DFT results

K3TaO8 (I-42m), neutral K vacancy (4-fold site), 24-atom cell, from the pure elements by DFT-r2SCAN -> ΔE_f 4.64 eV
CrOCl, sheet by DFT (LDA) -> VBM depth below vacuum 5.67 eV
B1 indium(III) nitride, (001)-oriented surface, 20.9 Å film by DFT-PBE (remark: doubtful) -> E_vac − E_F 4.21 eV
1T-titanium(IV) sulfide, neutral Ti self-interstitial (Ti_i), under +1.5% of biaxial strain in the (0001) plane, 27-atom cell by LDA (VWN) (remark: doubtful) -> mean density of states in a window of roughly ±0.4 eV centred on E_F 0.463 states/eV per atom
eta-AuSn4 (Ccce), (001) surface, 13.3 Å film by SevenNet-l3i5 (machine-learned potential) -> surface energy γ 0.28 J/m2
monoclinic ordered Sn0.5Si2Ge1.5C (Cm) by r2SCAN+D3(BJ)-ATM -> mean density of states in a window of roughly ±0.4 eV centred on E_F 0.046 states/eV per atom
hexagonal TaNb2N3 (P-6m2), (11-20)-oriented surface, 5.9 Å film by DFT-r2SCAN -> mean density of states in a window of roughly ±0.2 eV centred on E_F 0.596 states/eV per atom
tetragonal CoNiH2 (P4/mmm) by DFT-r2SCAN -> magnetization M 0.41 μB per atom
monoclinic ordered Sc0.5Al0.5N (Cm), (010)-oriented surface, 5.1 Å film by DFT-PBEsol -> surface energy γ 1.82 J/m2
rhombohedral ordered MgGa0.5Al1.5O4 (R-3m), Ge-for-Al substitution (Ge_Al), 1 in 6 by r2SCAN+rVV10 (remark: doubtful) -> total magnetic moment per cell 0.360 Bohr magnetons, maximum atom-resolved spin moment 0.086 Bohr magnetons
monoclinic ordered Ge1.5SnSi0.5N4 (C2) by DFT-PBEsol -> one-third of the trace of the high-frequency dielectric tensor 6.227
W2MoTe2S2Se2, freestanding sheet by DFT-r2SCAN -> CBM depth below vacuum 3.78 eV
ordered Sn0.5Ge0.5Se2, freestanding sheet by PW91 -> VBM depth below vacuum 5.88 eV
bromargyrite (silver(I) bromide) by DFT-PBEsol -> unit cell dimension a 5.673 Å [observed: a = 5.77 Å (fcc)]
chalcopyrite ZnGeP2 (I-42d) by HSE06@PBE -> calculated VBM–CBM gap 1.86 eV [observed: band gap = 2.0 eV (single crystal, absorption edge and electroreflectance)]
LiSb (P4/mmm), neutral Sb-on-Li antisite, 32-atom cell by DFT-r2SCAN -> mean outward relaxation of the nearest neighbours around the defect 0.082 Å, largest atomic shift in the host crystal 0.090 Å
Pt (Fm-3m), neutral N interstitial, 27-atom cell by DFT-PBEsol (remark: doubtful) -> mean density of states in a window of roughly ±0.4 eV centred on E_F 1.276 states/eV per atom
monoclinic ordered WReS2Te1.5Se0.5 (Pm) by r2SCAN+rVV10 -> magnetization M 0.04 μB per atom
Al2PSb (R3m), (11-20) surface, 8.3 Å film by DFT-PBE -> surface energy γ 0.53 J/m2
beta-quartz germanium oxide by DFT-PBEsol -> calculated VBM–CBM gap 2.99 eV [observed: GeO2 (rutile, P42/mnm): band gap = 4.68 eV (10 K, optical absorption)]
rhombohedral GeBiSbTe4 (R3m), freestanding sheet, 1 layer by B3LYP -> calculated VBM–CBM gap 0.98 eV [observed: bulk GeBiSbTe4 (trigonal, R-3m): band gap = 0.2 eV]
rhombohedral Sn3PtSe2S6 (R-3m) by WC -> reciprocal of the direction-averaged inverse hole effective mass 0.727 m0
Ga2O3, (100) film, about 12 Å thick, with In for the outermost Ga by rSCAN -> VBM depth below vacuum 7.06 eV
epsilon-indium sulphide, (0001)-oriented surface, 11.7 Å film by SevenNet-l3i5 (machine-learned potential) -> surface energy γ 0.04 J/m2